Simulation summary

According to r2SCAN+D3, Li₂WO₃(TeO₃) [P2₁/c] has a volume of 11.9 Å³/atom. In experiments on it, the volume is 12.21 Å³/atom (293 K, diffraction).